Simulation summary

Formula & Space group & System & expt. & Method & Remark & Result \\
\hline
tetragonal ScFeLa$_{2}$O$_{6}$ & P4/mmm & cell parameters taken from La$_{2}$FeAlO$_{6}$ & - & PBEsol & - & nearest-neighbor distance averaged over all atoms 2.016 Å; ⟨d⟩ from the Sc site to its 6 NNs 1.922 Å \\
tetragonal Zr$_{2}$Ag & I4/mmm & - & volume 21.08 Å³/atom (diffraction) & PET-OMat-S (machine-learned potential) & - & atomic volume 22 Å³/atom \\
NbW2Mo & P2/m & +2% biaxial strain in the (001) plane, other dimensions held & - & TPSS & - & electronic DOS in a window of about ±0.2 eV centered on the Fermi energy 0.428 states/eV per atom; mean Fermi speed 7.313 10⁵ m/s \\
orthorhombic InSc$_{2}$YN$_{4}$ & Pmmm & (100) in-plane biaxial strain of +3% & - & PBEsol & - & conduction-band effective mass 0.27 m0 \\
hexagonal Ge$_{3}$Si & P6$_{3}$mc & - & - & PET-OMat-S (machine-learned potential) & without LO-TO splitting & highest Γ-point phonon frequency 381 cm-1 \\
Li2GaAlO4 & C2221 & -1% biaxial strain in the (001) plane & - & PBE & - & hole effective mass (harmonic mean over directions) 2.829 m0; elastic strain energy 1.156 meV per atom; average of the two in-plane principal stresses (tension taken as positive) -1.407 GPa \\
monoclinic ZnSnSi$_{2}$O$_{6}$ & C2/c & (100) in-plane biaxial strain of +0.75% & - & r2SCAN & doubtful & hole effective mass (harmonic mean over directions) 3.555 m0 \\
B2 CoSi & - & cell parameters taken from CoAl & - & PBEsol & - & electronic DOS in a window of about ±0.2 eV centered on the Fermi energy 0.867 states/eV per atom; mean Fermi speed 2.538 10⁵ m/s; degree of spin polarisation around E$_{F}$ -55.35 %; elastic tensor component C$_{11}$ 150.2 GPa; elastic tensor component C$_{12}$ 158.9 GPa; elastic tensor component C$_{44}$ 49.81 GPa \\
AgCu2Sn & Amm2 & +2% biaxial strain in the (100) plane, other dimensions held & - & LDA & - & electronic DOS in a window of about ±0.2 eV centered on the Fermi energy 0.266 states/eV per atom \\
Sc2Ge2Te5 & P-3m1 & -3.6% uniaxial strain along [0001], other dimensions held & - & rev-vdW-DF2 & - & elastic strain energy 7.529 meV per atom; longitudinal stress in uniaxial tension (+) or compression (−) -2.463 GPa \\
orthorhombic BN & Fmm2 & - & BN (phase not stated): band gap 6.0 eV & GW (G0W0 from PBE) & - & calculated VBM–CBM gap 5.0 eV \\
Ag5NiSn2 & Pmm2 & - & - & PBEsol & - & bulk modulus 110 GPa \\